DFT results

zinc aluminate spinel (space group Fd-3m, #227) by PBEsol => average volume per atom 9 Å3/atom; vs experiment: volume = 9.46 Å³/atom (diffraction)
NbGa3 (space group I4/mmm, #139), ε_biax = -1.5% in the (001) plane by PET-OMat-S (machine-learned potential) => average volume per atom 16 Å3/atom; vs experiment: unstrained NbGa3 (I4/mmm): volume = 15.65 Å³/atom (293 K, diffraction)
Mg8Pb3Si (space group Pm-3m, #221) by LDA => average volume per atom 25 Å3/atom
InGaAl2N4 (space group I-4, #82) by PBEsol => average volume per atom 12 Å3/atom
cubic perovskite cesium cadmium chloride by r2SCAN => average volume per atom 29 Å3/atom; vs experiment: volume = 28.12 Å³/atom (diffraction)
L10 NbIr by PBEsol => average volume per atom 16 Å3/atom; vs experiment: volume = 15.65 Å³/atom (diffraction)
K2Te (space group Fm-3m), at 3 GPa by revTPSS => average volume per atom 40 Å3/atom; vs experiment: K2Te (Fm-3m) at ambient pressure: volume = 45.15 Å³/atom (diffraction)
TiWAlC (space group P63mc) by MACE-MPA-0 (machine-learned potential) => average volume per atom 13 Å3/atom
cubic zinc telluride, at a pressure of 3 GPa by bond-order (force field) => average volume per atom 26 Å3/atom; vs experiment: ZnTe (F-43m) at ambient pressure: volume = 28.22 Å³/atom (diffraction)
MgZnO2 (space group R3m) by MACE-MPA-0 (machine-learned potential) => average volume per atom 12 Å3/atom
Na2HI (space group P4/mmm, #123) by LDA => average volume per atom 26 Å3/atom
WC-type niobium nitride, at a pressure of 1.5 GPa by PBEsol => average volume per atom 11 Å3/atom; vs experiment: NbN (P-6m2) at ambient pressure: volume = 10.44 Å³/atom (diffraction)
rock-salt strontium oxide, ε_biax = +1.5% in the (001) plane by PBEsol => average volume per atom 17 Å3/atom; vs experiment: unstrained SrO (Fm-3m): volume = 17.18 Å³/atom (diffraction)
rock-salt scandium nitride, ε_biax = -2.4% in the (001) plane by CHGNet 0.3.0 (machine-learned potential) => average volume per atom 11 Å3/atom; vs experiment: unstrained ScN (Fm-3m): volume = 11.39 Å³/atom (diffraction)
rock-salt barium sulfide (space group Fm-3m, #225), ε_biax = +0.75% in the (111) plane by PET-OMat-S (machine-learned potential) => average volume per atom 34 Å3/atom; vs experiment: unstrained BaS (Fm-3m): volume = 32.58 Å³/atom (diffraction)
NbCu (space group P63/mmc, #194) by r2SCAN => average volume per atom 16 Å3/atom